Simulation summary

crystal & measured & functional & computed widest gap near the Fermi level [eV] & computed gap between filled and empty levels [eV] \\
\hline
monoclinic As2Te3 & band gap 0.46 eV (alpha, monoclinic) & HSE06 hybrid DFT & 0.830 & 0.830 \\